Compound; Symmetry; System; Method; Remark; Result; experiment
Fe4CoPt3; No. 123; cell parameters taken from Fe4CoNi3; BEEF-vdW; -; "density of states within about 0.2 eV of the Fermi level 1.006 states/eV per atom; spin polarisation near the Fermi level 21.52 %; largest spin moment on one atom 2.462 μB"; -
BaEuAg2Cu2Ge4; No. 21; uniaxial strain ∥ [001]: +1%; GGA-PBEsol; -; "density of states within about 0.2 eV of the Fermi level 0.726 states/eV per atom; spin polarisation near the Fermi level 53.57 %; largest spin moment on one atom 6.743 μB; energy relative to the unstrained cell 0.457 meV/atom; uniaxial stress, positive in tension 0.753 GPa"; -
LaYNi2Ge4; No. 38; +1.5% (001) biaxial strain, out-of-plane dimension fixed; r2SCAN meta-GGA; -; "density of states within about 0.2 eV of the Fermi level 0.434 states/eV per atom; energy relative to the unstrained cell 5.232 meV/atom; mean in-plane stress, positive in tension 3.083 GPa"; -
Mg2Ge; P4/nmm; -; optB88-vdW; -; density of states within about 0.2 eV of the Fermi level 0.284 states/eV per atom; -
Sc4CdCu2Zn; No. 166; +1.5% (0001) biaxial strain, out-of-plane dimension fixed; r2SCAN+D3(BJ)-ATM; -; "density of states within about 0.2 eV of the Fermi level 0.720 states/eV per atom; energy relative to the unstrained cell 5.442 meV/atom; mean in-plane stress, positive in tension 3.047 GPa"; -
NbV2Ge6; No. 21; -; GGA-PBEsol; -; density of states within about 0.2 eV of the Fermi level 0.564 states/eV per atom; -
LiScTaCoCu2Al3; No. 6; -; BEEF-vdW; -; density of states within about 0.2 eV of the Fermi level 0.759 states/eV per atom; -
Mo4GaGeC2; P-6m2; -; revTPSS; -; density of states within about 0.2 eV of the Fermi level 0.530 states/eV per atom; -
FeIr4In3; P4/mmm; +2.4% biaxial strain in the (001) plane; r2SCAN meta-GGA; -; "density of states within about 0.2 eV of the Fermi level 0.324 states/eV per atom; spin polarisation near the Fermi level -25.90 %; largest spin moment on one atom 3.528 μB; orbital moment of the most magnetic element 0.090 μB; energy relative to the unstrained cell 3.766 meV/atom; mean in-plane stress, positive in tension 1.144 GPa"; -
W2RuPt; No. 47; -; LAK; -; "density of states within about 0.2 eV of the Fermi level 0.470 states/eV per atom; mean Fermi velocity 5.741 10⁵ m/s"; -
SmSb2O4Cl; P4/mmm; -; SOGGA; -; "density of states within about 0.2 eV of the Fermi level 0.749 states/eV per atom; spin polarisation near the Fermi level 99.86 %; largest spin moment on one atom 4.979 μB"; -
Ru3Ge; P63/mmc; -; TASK; -; density of states within about 0.2 eV of the Fermi level 1.384 states/eV per atom; -
half-Heusler ErNiBi; F-43m; -; GGA-PBEsol; -; "density of states within about 0.2 eV of the Fermi level 2.703 states/eV per atom; mean Fermi velocity 0.589 10⁵ m/s; spin polarisation near the Fermi level -91.78 %; shear modulus (Hill average) 46.38 GPa; Young's modulus (Hill average) 116.8 GPa; elastic constant C11 163.7 GPa"; -
VCoGe2; No. 129; +1% (001) biaxial strain, out-of-plane dimension fixed; optB88-vdW; -; "density of states within about 0.2 eV of the Fermi level 0.836 states/eV per atom; energy relative to the unstrained cell 2.944 meV/atom; mean in-plane stress, positive in tension 3.072 GPa"; -
CoNi2Si3; P4/mmm; -; r2SCAN+SOC; -; density of states within about 0.2 eV of the Fermi level 0.381 states/eV per atom; -
D023 MnPd3; No. 139; -; HSE06 hybrid DFT; not the ground state; "density of states within about 0.2 eV of the Fermi level 0.435 states/eV per atom; spin polarisation near the Fermi level -53.08 %; largest spin moment on one atom 4.429 μB"; ordered moment 4.1 μB (long-period Cu3Au-type superlattice, powder, for Mn, neutron diffraction)
Co7Al; No. 225; +0.8% isotropic strain within the (001) plane; DFT-LDA; -; "density of states within about 0.2 eV of the Fermi level 1.470 states/eV per atom; spin polarisation near the Fermi level -58.15 %; largest spin moment on one atom 1.389 μB"; -
L12 trinickel silicide; -; -; r2SCAN meta-GGA; -; "density of states within about 0.2 eV of the Fermi level 0.548 states/eV per atom; mean Fermi velocity 1.572 10⁵ m/s"; -
TiAu4; No. 12; -; r2SCAN meta-GGA; -; "density of states within about 0.2 eV of the Fermi level 0.461 states/eV per atom; energy relative to the I4/m structure 48.98 meV/atom"; -
strontium superoxide; No. 15; -; GGA-PBEsol; doubtful: the average over energy may be far from the value at the Fermi level itself, and can even change the other way; density of states within about 0.2 eV of the Fermi level 1.059 states/eV per atom; -
kagome iron germanide; -; -; LAK; -; "density of states within about 0.2 eV of the Fermi level 0.453 states/eV per atom; spin polarisation near the Fermi level 2.58 %; largest spin moment on one atom 2.526 μB"; ordered moment 1.5 μB (B35-type hexagonal kagome (CoSn type), single crystal, for Fe, neutron scattering)
Ru5Rh3; No. 229; -; HSE06 hybrid DFT; -; "density of states within about 0.2 eV of the Fermi level 0.686 states/eV per atom; spin polarisation near the Fermi level -37.79 %; largest spin moment on one atom 2.346 μB"; -
La2YBiTe2; Imm2; -1.2% uniaxial strain along [001]; HSE06 hybrid DFT; -; "density of states within about 0.2 eV of the Fermi level 0.444 states/eV per atom; energy relative to the unstrained cell 0.765 meV/atom; uniaxial stress, positive in tension -0.647 GPa"; -
UFe2Si2; No. 139; -; PBEsol+SOC; -; "density of states within about 0.2 eV of the Fermi level 1.072 states/eV per atom; largest spin moment on one atom 0.132 μB; largest orbital moment on one atom, in size 0.156 μB"; -